Calculated properties

Q: What does DFT-LDA give for RuCuAl$_2$ (#123)?
A: The volume is 13 Å³/atom.

Q: What does rev-vdW-DF2 give for h-boron nitride (-0.5% equibiaxial strain in (0001))?
A: The volume is 9 Å³/atom.
Measurements on unstrained BN (P63/mmc) find a volume of 9.04 Å³/atom (diffraction).